DFT results

HSE06 predicts that CsCuAlF$_{6}$ (C2, monoclinic) has a cell volume per atom of 17.1 Å³ per atom.
r2SCAN+D3(BJ)-ATM predicts that Pt$_{4}$Au (R-3m, rhombohedral) has a cell volume per atom of 15.6 Å³ per atom.
PBEsol predicts that GaB$_{2}$N$_{2}$P (I-4m2, tetragonal) (pressurized to 6 GPa) has a cell volume per atom of 9.3 Å³ per atom.
PET-OMat-S (machine-learned potential) predicts that Na$_{2}$Hf$_{2}$O$_{5}$ (C2/m, monoclinic) (-0.75% strain applied along the [100] axis) has a cell volume per atom of 16.9 Å³ per atom.
optB86b-vdW gives TaRh$_{2}$Zn (P4/mmm, tetragonal) a cell volume per atom of 14.7 Å³ per atom.
TM gives Cs$_{2}$Mg$_{2}$Si$_{2}$O$_{7}$ (P-31m, trigonal) a cell volume per atom of 12.8 Å³ per atom.
MS-B86bl predicts that B$_{3}$P$_{2}$Sb (Imm2, orthorhombic) (pressurized to 6 GPa) has a cell volume per atom of 13.1 Å³ per atom.
HSEsol predicts that Li$_{4}$RaSb$_{2}$ (R-3m, rhombohedral) (-1% (0001) biaxial strain) has a cell volume per atom of 24.4 Å³ per atom.
rigid-ion Morse (force field) predicts that Sr$_{2}$GeO$_{4}$ (I4/mmm, tetragonal) (+1.5% (001) biaxial strain) has a cell volume per atom of 13.4 Å³ per atom.
PBEsol+D3 predicts that ZnIn$_{2}$SnO$_{6}$ (R3, rhombohedral) (-1.2% strain applied along the [0001] axis) has a cell volume per atom of 12.0 Å³ per atom.
LDA gives Ca$_{2}$MgN$_{2}$ (C2/m, monoclinic) (-1% (001) biaxial strain) a cell volume per atom of 16.4 Å³ per atom.
r2SCAN gives SSeTeZn3 (Cc) a cell volume per atom of 23.4 Å³ per atom.
r2SCAN gives ScAg$_{2}$Si$_{2}$ (I4/mmm, tetragonal) a cell volume per atom of 17.4 Å³ per atom.
r2SCAN predicts that LiAuMoSe$_{4}$ (I-4, tetragonal) has a cell volume per atom of 27.3 Å³ per atom.
PET-OMat-S (machine-learned potential) predicts that Au2PdInSb (P3m1) has a cell volume per atom of 22.4 Å³ per atom.
SevenNet-0+D3(BJ) (machine-learned potential) gives LuSbI6 (C2) a cell volume per atom of 40.4 Å³ per atom.
HISS gives Ti3Mo2Pt (P4/mmm) (at 2 GPa) a cell volume per atom of 15.3 Å³ per atom.
HSE06 predicts that GdCuO$_{2}$ (P6$_{3}$/mmc, hexagonal) (pressurized to 3 GPa) has a cell volume per atom of 15.7 Å³ per atom.
SG4 predicts that AgAl$_{7}$ (P2/m, monoclinic) has a cell volume per atom of 16.2 Å³ per atom.
PBEsol+D3(BJ) predicts that BaAl$_{2}$Te$_{4}$ (I422, tetragonal) has a cell volume per atom of 32.4 Å³ per atom. Experiment gives BaAl2Te4 (P4/nbm) a volume of 34.77 Å³/atom (diffraction).
HSE06 gives Sb$_{2}$Se$_{3}$ (R-3c, rhombohedral) a cell volume per atom of 32.7 Å³ per atom. Experiment gives Sb2Se3 (Pnma) a volume of 26.92 Å³/atom (diffraction).
PBEsol gives LaZrNbO$_{6}$ (P312, trigonal) a cell volume per atom of 14.2 Å³ per atom.
AM05 predicts that Zr$_{2}$N$_{2}$Se (P6$_{3}$/mmc, hexagonal) (-0.5% (0001) biaxial strain) has a cell volume per atom of 14.9 Å³ per atom.
AM05 gives InAuI$_{2}$ (C2/m, monoclinic) a cell volume per atom of 39.8 Å³ per atom.